Simulation summary

compound	space group	system	theory	remark	result	experimental value
Ti2CN	P4/mmm, no. 123	neutral Ti vacancy (next to 4 C and 2 N), cell size N_atoms = 32	PW91	-	density of states N(E) averaged over approximately EF ± 0.4 eV 0.282 states/eV per atom	-
KF	Fm-3m	(110) surface, 3.8 Å film	HSE06@PBE	-	E_vac − E_VBM 7.62 eV	KF (Fm-3m): ionisation energy = 10.44 eV (photoelectric threshold)
PbSn4SeTe4	I4mm, no. 107	(110)-oriented surface, 12.8 Å thick	PBE	-	mean distance to the closest neighbouring atom 2.967 angstrom; slab thickness between the outermost nuclei 9.936 angstrom; minimum nearest-neighbour distance 2.747 angstrom	-
Ti4Pt3NiSi8	Pm, no. 6	neutral Ti vacancy (next to 2 Pt and 6 Si), cell size N_atoms = 32	PBEsol	-	density of states N(E) averaged over approximately EF ± 0.4 eV 0.591 states/eV per atom	-
tarbuttite (HZn2PO5)	-	-	PBEsol	-	volume per atom 10.8 Å^3/atom	volume = 10.82 Å³/atom (diffraction)
Sc7Cl10 (heptascandium decachloride)	C2/m, no. 12	-	r²SCAN	-	density of states N(E) averaged over approximately EF ± 0.4 eV 0.443 states/eV per atom	-
Sc2GaN3	I4/mmm, no. 139	(001)-oriented surface, 19.7 Å thick	LDA	-	E_vac − E_VBM 3.88 eV	-
Si2CGe	R3m, no. 160	neutral Ge vacancy, cell size N_atoms = 28	PBEsol	-	density of states N(E) averaged over approximately EF ± 0.4 eV 0.162 states/eV per atom	-
HgZn3Te4	P3m1	neutral Te-on-Zn antisite (site 1 of 3), 32-atom cell	PBE	-	average outward relaxation of the first-neighbor shell around the defect 0.278 angstrom; maximum atomic displacement in the host lattice 0.377 angstrom	-
GaAl2PSbAs	P1	-	HSE06	-	theoretical energy band gap 1.80 eV	-
TaTi	Pm-3m, no. 221	-	PBEsol	-	density of states N(E) averaged over approximately EF ± 0.4 eV 1.830 states/eV per atom	-
SnSi2	I4_1/amd, no. 141	-	SevenNet-0 (machine-learned potential)	-	volume per atom 24.8 Å^3/atom	-
GaAl5	C2/m	-	PBE	doubtful: it includes the strain energy of another functional's geometry	formation energy from the elements 0.02 eV atom⁻¹	-
Sc2InAl3N6	P3m1, no. 156	-	PBE	-	reciprocal of the direction-averaged inverse hole effective mass 0.629 m0; G_VRH 62.96 GPa; Young's modulus (Voigt–Reuss–Hill average) 166.4 GPa; C11 257.7 GPa; C12 106.5 GPa; C13 109.1 GPa	-
ordered WS1.5Se0.5	Pm, no. 6	-	r2SCAN+rVV10	-	reciprocal of the direction-averaged inverse hole effective mass 0.689 m0	-
MgO	Fm-3m	(001) surface, 8.4 Å film	PBE	-	E_vac − E_VBM 5.23 eV	MgO (Fm-3m): ionisation energy = 6.7 eV (MIES)
SiV2MoO10	P-4, no. 81	-	vdW-DF-C09	-	theoretical lowest direct bandgap 1.616 eV	-
LiGaS2 (lithium thiogallate)	I-42d, no. 122	(110)-oriented surface, 10.0 Å thick	WC	doubtful: it includes the strain energy of another functional's geometry	γ_surf 0.53 J/m2	-
WTeS	C2/m, no. 12	-	PBE+D3(BJ)	doubtful	conduction-band effective mass 0.48 m0	-
TaVN	P4/nmm, no. 129	(100)-oriented surface, 7.6 Å thick	PET-OMat-S (machine-learned potential)	-	γ_surf 2.76 J/m2	-
4H-zinc selenide	P6_3mc, no. 186	(10-10)-oriented surface, 3.4 Å thick	PBEsol	-	γ_surf 0.33 J/m2	ZnSe (F-43m): surface energy = 0.6 J/m² ((110) face, fracture energy, fracture experiments)
zinc-blende CdSe	F-43m	neutral Se vacancy, 32-atom cell, Se-rich	rSCAN	doubtful: it includes the strain energy of another functional's geometry	E_f 3.25 eV	-
Li2PbMgP2O8	P-3	N substituting for O (2-fold site), 12.5% N	HSE06@PBE	-	theoretical largest gap near EF 2.544 eV; theoretical E_gap (HOMO-LUMO) 1.843 eV; total magnetization of the cell 1 μ_B; maximum spin magnetic moment on a single atom 0.289 μ_B	-
InGaZnO4 (IGZO)	R3m, no. 160	substitutional Sn on the Ga site, substitution level 1/4	PBE	-	a 3.407 angstrom; unit-cell parameter c 26.38 angstrom; average nearest-neighbor distance at the 5-coordinate dopant site 2.059 angstrom; relative change in mean atomic volume 3.699 %	-